Computed values

manganese aluminum (MnAl) (P4/mmm, No. 123)
functional: PBEsol+SOC
density of states within about 0.2 eV of the Fermi level: 0.995 states/eV per atom
largest spin moment on one atom: 1.819 μB
largest orbital moment on one atom, in size: 0.034 μB
measured: MnAl (τ, P4/mmm): ordered moment = 1.94 μB (for Mn)

Ba2PbF6 (Immm), +1.6% biaxial strain in the (010) plane
functional: LDA (VWN)
calculated band gap: 4.70 eV

NbGaSr2O6 (I4/m, No. 87)
functional: PBEsol
remark: doubtful
mean electron mass: 1.57 electron masses

potassium metaphosphate (KPO3) (R3m, No. 160)
functional: SevenNet-0 (machine-learned potential)
remark: without LO-TO splitting
top optical phonon: 1178 cm⁻¹

AlGa2Te3 (C2/m, No. 12), +1.2% uniaxial strain along [010]
functional: rVV10
remark: without LO-TO splitting
top optical phonon: 351 cm⁻¹

Lu2AsBi (R-3m, No. 166)
functional: PBEsol
energy of formation: -1.08 eV per atom

Ti2HfSiC4 (P3m1, No. 156), +1.6% biaxial strain in the (0001) plane
functional: PET-OMat-S+D3(BJ) (machine-learned potential)
volume: 12.9 Å³ per atom

GaNiP (F-43m, No. 216)
functional: PBEsol
elastic constant C44: 43.33 GPa
Drude plasma energy (mean over directions): 4.782 eV
resistivity times mean free path, ρλ (mean over directions): 14.17 10⁻¹⁶ Ω m²
Poisson's ratio (Hill average): 0.392
longitudinal speed of sound in a polycrystal: 5.345 km/s
transverse speed of sound in a polycrystal: 2.252 km/s

AlZnSbTe (R3m, No. 160), +2% uniaxial strain along [1-100]
functional: r²SCAN
mean transverse strain: -0.493 %

AlGaPAs (R3m, No. 160), -3% uniaxial strain along [0001], other dimensions held
functional: r²SCAN
remark: without LO-TO splitting
top optical phonon: 457 cm⁻¹

Sn2AuRh (P-3m1, No. 164), on the lattice of NiAuSn2
functional: LDA
density of states within about 0.2 eV of the Fermi level: 0.374 states/eV per atom
mean Fermi velocity: 9.369 10⁵ m/s

LaAgSi (I41md)
functional: PET-MAD-S 1.6 (machine-learned potential)
remark: without LO-TO splitting
top optical phonon: 299 cm⁻¹

NbLuGe4 (Amm2, No. 38), on the lattice of LuHfGe4
functional: PBEsol
remark: doubtful: it relaxed to a cell whose proportions differ from the given one's by over 8%
density of states within about 0.2 eV of the Fermi level: 0.295 states/eV per atom

fergusonite lanthanum orthoniobate (C2/c, No. 15), -2% biaxial strain in the (010) plane
functional: r²SCAN
longest distance from O to its first shell of neighbours: 1.902 Å
strain normal to the (010) plane: 1.777 %

Ti3PtS3Se5 (P3m1)
functional: LDA
density of states within about 0.4 eV of the Fermi level: 0.320 states/eV per atom

copper aluminium ditelluride (CuAlTe2) (I-42d, No. 122), -2.4% biaxial strain in the (001) plane
functional: M11
calculated band gap: 6.49 eV
measured: unstrained CuAlTe2 (I-42d): band gap = 2.06 eV